Computed values

compound	space group	case	theory	remark	result	measured
Sb₄S₃Te₃	C2/m, no. 12	under uniaxial strain of -2.4% in the [001] direction	PBE+D3(BJ)	-	longest S–X distance (X = first-shell neighbor) 3.084 Å; avg. transverse strain ε_T 0.748 %	-
InGa4PSb4	R3m	+3% biaxial strain in the (10-10) plane	revTPSS	-	density of states within about 0.2 eV of the Fermi energy 0.076 states/eV per atom	-
L12 SnNi₃	-	-	LAK	doubtful: it includes the strain energy of another functional's geometry	enthalpy of formation -0.01 eV atom⁻¹	SnNi3 (LT, P63/mmc): formation enthalpy = -99.6 kJ/mol, or -0.258 eV/atom (298 K, nominal composition Ni0.74Sn0.26, tin solution calorimetry)
Pb₇SiC₈	P3m1, no. 156	-	optB88-vdW	-	atomic volume 18.2 A^3/atom	-
silver copper sulfide	Pnma, no. 62	-	PET-OMAD-S (machine-learned potential)	-	enthalpy of formation -0.12 eV atom⁻¹	-
TaNbC₂	R3̄m, no. 166	at p = 1.5 GPa	PET-OMat-S (machine-learned potential)	-	atomic volume 11.3 A^3/atom	-
Cd2ZnTe3	Cm	-	GGA-PBE	-	atomic volume 33.9 A^3/atom	-
K₃ZnH₅	I4/mcm, no. 140	+0.75% isotropic strain within the (001) plane	PET-MAD-S 1.6 (machine-learned potential)	-	elastic strain energy 0.202 meV/atom; mean biaxial stress (tension positive) 0.251 GPa	-
cuprite cuprous oxide	-	under uniaxial strain of +1.5% in the [001] direction	GGA-PBE	-	elastic strain energy 0.178 meV/atom; uniaxial tensile stress (negative in compression) 0.373 GPa	-
SnSi₃O₈	Fmm2, no. 42	at p = 4 GPa	rigid-ion Morse (force field)	-	atomic volume 19.6 A^3/atom	-
RbFeCrF6	Imma	-	r²SCAN	-	maximum local spin moment 3.730 μB	-
In2PN	P-4m2	-	GGA-PBE	without LO-TO splitting	highest phonon wavenumber at q = 0 (without LO–TO splitting) 417 cm^-1	-
NaScMn₂O₄	P4/nmm, no. 129	-	r²SCAN	-	maximum local spin moment 4.350 μB	-
Hg2ZnTe3	Imm2	+3% uniaxial strain along [010]	CHGNet 0.3.0 (machine-learned potential)	doubtful: it relaxed to a cell whose proportions differ from the given one's by over 8%	elastic strain energy 0.129 meV/atom; uniaxial tensile stress (negative in compression) 0.015 GPa	-
trigonal Te	P3121	-	DFT-LDA	without LO-TO splitting	highest phonon wavenumber at q = 0 (without LO–TO splitting) 126 cm^-1	highest zone-centre phonon = 141 cm⁻¹ (Raman at room temperature)
Pb₂Cd₃S₄Se	Imm2, no. 44	+1.5% isotropic strain within the (001) plane	PET-MAD-S 1.6+D3(BJ) (machine-learned potential)	-	elastic strain energy 1.086 meV/atom; mean biaxial stress (tension positive) 0.390 GPa	-
Pb3SnS2Te2	P4/mmm	-	HSE	-	calculated minimum direct band gap 0.183 eV	-
SrCaTi₂O₆	I4̄2m, no. 121	under uniaxial strain of -1% in the [110] direction	r²SCAN	-	atomic volume 11.6 A^3/atom	-
SiSn	Pmma	-	DFT-LDA	-	lattice parameter a 4.147 Å; length of lattice vector b 4.221 Å; lattice parameter c 5.978 Å; theoretical density 4.659 g/cm^3; average nearest-neighbour interatomic distance 2.496 Å; shortest Si nearest-neighbour distance 2.418 Å	-
beta-gallium oxide	-	-	r²SCAN	-	calculated minimum direct band gap 2.966 eV	smallest direct gap = 4.9 eV (β, ARPES)
LiYSeTe	P3m1, no. 156	-	MACE-MPA-0 (machine-learned potential)	without LO-TO splitting	highest phonon wavenumber at q = 0 (without LO–TO splitting) 291 cm^-1	-
rutile titanium dioxide	P4₂/mnm, no. 136	-	revTPSS	-	hole effective mass m_h* harmonically averaged over directions 2.646 m₀	TiO2 (anatase, I41/amd): hole mass = 0.8 m_e (298 K)
K₂TaNbO₆	P4/mmm, no. 123	-	mBJ	-	electron effective mass m* 0.56 m₀	-
V4In2BO	P-3m1	-	r²SCAN	-	enthalpy of formation -0.58 eV atom⁻¹	-